r²SCAN+U+rVV10 gives C2H14Mn2N2O10P2 [P1, No. 1] a net magnetic moment of 0.0 μB per atom.

r2SCAN gives Sc3MnGa2 [Cmmm, No. 65] a resistivity times mean free path along worst axis of 15.4 ×10⁻¹⁶ Ω m² and a spin polarisation of current of 34 %.

r2SCAN gives CsB3H8 (cesium octahydridotriborate) [Cmcm, No. 63] an electron mass (along b) of 0.65 m_e, an electron mass (along c) of 1.8 m_e and an electron mass (along a) of 2.2 m_e.

r2SCAN gives Ta2Ni3Si [P63/mmc, No. 194] a states at the Fermi level per eV per atom of its element (Ta 5d) of 0.82, a states at the Fermi level per eV per atom of its element (Ni 3d) of 0.40 and a states at the Fermi level per eV per atom of its element (Si 3p) of 0.16.

r²SCAN+U gives Ca2MnAlO5 [Ima2, No. 46] a states at the Fermi level of 0.063 per eV per atom.

r²SCAN+rVV10 predicts that La3GaBr3 [Pm-3m] has a volume of 33 Å³ per atom. As measured, it has a volume of 32.03 Å³/atom (diffraction).

HSE06 predicts that Cs2CdPdCl6 [I4/mmm, No. 139] has a calculated least direct gap of 2.26 eV and a calculated band gap with spin-orbit coupling of 1.82 eV.

r2SCAN gives AgBi2RuO8 [Cmmm, No. 65] a mean Bader charge (Ag) of 1.13 e, a mean Bader charge (Bi) of 2.41 e, a mean Bader charge (Ru) of 2.13 e and a mean Bader charge (O) of -1.01 e.